Calculated properties

With RPBE, we obtain for full-Heusler Ru2SnTi a mean atomic volume of 15.9 Å^3/atom.
Calculations on Ge2MnNa2Se6 (space group No. 140) with HSE06 yield a mean atomic volume of 28.3 Å^3/atom. In experiments on Ge2MnNa2Se6 (I4/mcm), the volume is 26.19 Å³/atom (153 K, diffraction).
With PBE, we obtain for GdPd3 (space group No. 221) a mean atomic volume of 17.9 Å^3/atom. Measurements on it find a volume of 16.98 Å³/atom (diffraction).
Calculations on alpha-Li2IrO3 (space group C2/m) with PBE yield a mean atomic volume of 9.2 Å^3/atom.
Calculations on B2 LaMg (space group No. 221) with revPBE yield a mean atomic volume of 32.1 Å^3/atom. Measurements on it find a volume of 31.17 Å³/atom (diffraction).
With r2SCAN+D4, we obtain for 312 MAX phase C2GeTi3 a mean atomic volume of 12.2 Å^3/atom.
Calculations on VOCl (space group Pmmn) with LAK yield a mean atomic volume of 16.9 Å^3/atom. In the lab, VOCl (Pmmn) shows a volume of 16.44 Å³/atom (diffraction).
With rVV10, we obtain for AsBrHg3S4 (space group No. 186) a mean atomic volume of 26.0 Å^3/atom.
Calculations on B6Nd (space group No. 221) with optB86b-vdW yield a mean atomic volume of 10.1 Å^3/atom. Experimentally, it has a volume of 10.05 Å³/atom (diffraction).
Calculations on LiO8V3 (space group No. 11) with r2SCAN+D3 yield a mean atomic volume of 11.0 Å^3/atom. Experimentally, it has a volume of 11.48 Å³/atom (diffraction).
Calculations on hexagonal CuSe with revPBE yield a mean atomic volume of 21.1 Å^3/atom. Experimentally, it has a volume of 19.31 Å³/atom (diffraction).
Calculations on Cu2CoSnS4 (space group I-42m) with optB86b-vdW yield a mean atomic volume of 19.2 Å^3/atom. In experiments on it, the volume is 19.63 Å³/atom (diffraction).